First-principles data

Task: estimate the HISS result for the (001) surface of NaFeGe2O6 (C2/c) (10.5 Å film) (remark: not the ground state).
Answer: ionization energy 7.98 eV

Task: estimate the mBEEF result for Mg2Cd4SSe5 (Pm).
Answer: calculated widest gap near the Fermi level 1.886 eV and calculated gap between filled and empty levels 1.886 eV

Measurements on YAu2In (Fm-3m) find a volume of 20.58 Å³/atom (diffraction).
Q: What does DFT-r2SCAN give for Heusler YAu2In?
A: The volume is 21.0 Å³/atom.

Task: estimate the MACE-MPA-0+D3(BJ) (machine-learned potential) result for ScSb5Se3Te6 (Cm).
Answer: lowest optical phonon at the zone centre (negative if imaginary) 35.59 cm⁻¹

Q: What does DFT-r2SCAN give for a (100)-oriented surface of Fe5Pd7 intermetallic (C2/m) (19.8 Å film)?
A: The work function is 4.28 eV.

Task: estimate the rVV10 result for CrTe2I (C2/m).
Answer: net moment 0.75 μB/atom

Task: estimate the DFT-r2SCAN result for Y incorporated on the W sublattice in hP12-tungsten diboride (P63/mmc) (25% Y).
Answer: lattice constant a 3.043 Å, lattice constant c 14.79 Å, mean distance from the doped site to its 10 nearest neighbours 2.679 Å and change in volume per atom 8.196 %

Task: estimate the DFT-HSE06 result for neutral C in an interstitial position in Ni3Zn4 intermetallic (P63/m) (28-atom cell, Ni-rich) (remark: doubtful: it includes the strain energy of another functional's geometry).
Answer: defect formation energy 2.21 eV

Task: estimate the DFT-r2SCAN result for the (001) surface of Ta2V2C3 (C2/m) (5.0 Å film).
Answer: mean distance to the nearest neighbour 2.024 Å, distance between the film's outermost nuclei 3.256 Å and shortest distance between two atoms 1.928 Å

Q: What does DFT-PBEsol give for Ir2Rh7 intermetallic (P-31m)?
A: The energy of formation is -0.01 eV/atom.

Q: What does HSE06+D3(BJ) give for a sheet of ZrTe2 (R-3m) (1 layer)?
A: The density of states within about 0.2 eV of the Fermi level is 0.168 states/eV per atom.

Task: estimate the mBEEF result for As incorporated on the Se sublattice in Ag2ZnGeSe4 (I-4) (1 in 16).
Answer: net spin moment of the cell 1 μB and largest spin moment on one atom 0.249 μB

Q: What does r2SCAN-L give for Hf incorporated on the Ta sublattice in YTaGe (yttrium tantalum germanide) (I4/mmm) (1 in 10)?
A: The density of states within about 0.4 eV of the Fermi level is 0.873 states/eV per atom.

Q: What does r2SCAN0 give for a neutral P-on-Ga antisite defect (site 3 of 3) in InGa5P6 (indium gallium phosphide) (Pmm2) (24-atom cell)?
A: The calculated gap between filled and empty levels is 0.729 eV, the net spin moment of the cell is 0.000 μB and the largest spin moment on one atom is 0.000 μB.

Task: estimate the HISS result for a (110) film of Ti2CO (about 8 Å thick).
Answer: calculated band gap 0.00 eV

Task: estimate the DFT-PBEsol result for a (010)-oriented surface of NaMn3O6 (sodium manganese oxide) (C2/m) (8.4 Å film).
Answer: electron affinity 4.45 eV

Q: What does DFT-r2SCAN give for GaMg3 (Pm-3m)?
A: The lattice constant a is 4.303 Å, the density is 2.973 g/cm³, the mean distance to the nearest neighbour is 3.043 Å and the mean distance from Mg to its 12 nearest neighbours is 3.043 Å.

Q: What does DFT-r2SCAN give for a (100) film of Zr2PdNi2 intermetallic (about 10 Å thick (on the ordered crystal's own axes))?
A: The calculated band gap is 0.00 eV.

Q: What does DFT-PBEsol give for InGaAl2O6 (C2/c) (remark: without LO-TO splitting)?
A: The top optical phonon is 863 cm-1.

Task: estimate the DFT-HSE06 result for a (110)-oriented surface of ZrNbO4 (zirconium niobium oxide) (I41md) (9.6 Å film).
Answer: electron affinity 3.42 eV

Task: estimate the DFT-r2SCAN result for Cl incorporated on the S sublattice (next to 2 Pt and 1 Zr) in ZrPt3S3Se5 (Pm) (1 in 6).
Answer: calculated gap between filled and empty levels 0.000 eV

Task: estimate the DFT-r2SCAN result for a (100)-oriented surface of Y2ZrCo2 intermetallic (Immm) (5.6 Å film).
Answer: surface energy 1.56 J/m2

Q: What does SevenNet-0 (machine-learned potential) give for MgZrSb (magnesium zirconium antimonide) (P4/nmm) (remark: without LO-TO splitting)?
A: The top optical phonon is 229 cm-1.

Task: estimate the MS1 result for BiMnSe3 (P21/m).
Answer: density of states within about 0.2 eV of the Fermi level 0.406 states/eV per atom, spin polarisation near the Fermi level 21.66 % and largest spin moment on one atom 3.473 μB